Calculated properties

crystal; symmetry; system; theory; calculated E_gap [eV]; experiment
trigonal InAl3As2Bi2; P3m1; at the lattice parameters of InAl3As2Sb2; HSE; 0.00; -
BeCuGaS3; Cc; -; DD-r2SCANH; 3.08; -
monoclinic CaN6; P2_1/m; -; PBEsol+D3; 3.40; -
trigonal Mg2PbZnS4; P3m1; -; HSE; 2.05; -
hcp Pd; -; -; LDA (VWN); 0.00; Pd (Fm-3m): band gap 0 eV (a metal, no gap)
monoclinic Ag5Au2; C2/m; +2% isotropic strain within the (100) plane; HSE; 0.00; -
Mn2Co4SiGe; P4/mmm; -; PBEsol+SOC; 0.00; -
Mo3Se4Te2; P3m1; at 2 GPa; evGW0@r2SCAN; 1.20; -
triclinic C8H6N2O2S4; P-1; at 4 gigapascals; rVV10; 0.68; -
MgHgS2; C2/c; -; DSH; 3.23; -
YLuO3; Pnma; -; HSE; 6.11; -
trigonal SbTeBr; P3m1; -; HSE06+D3; 1.34; -
WSi8; I4/mmm; on the lattice of WAl8; HSE; 0.00; -
rhombohedral CdAlAsTe; R3m; at the lattice parameters of CdAlSbTe; HSE12; 0.86; -
AlB2-type CrB2; P6/mmm; +1% isotropic strain within the (0001) plane; HSEsol; 0.00; unstrained CrB2 (P6/mmm): band gap 0 eV (a metal, no gap)
orthorhombic TaMoCo3Al3; Pmm2; -; HSE; 0.00; -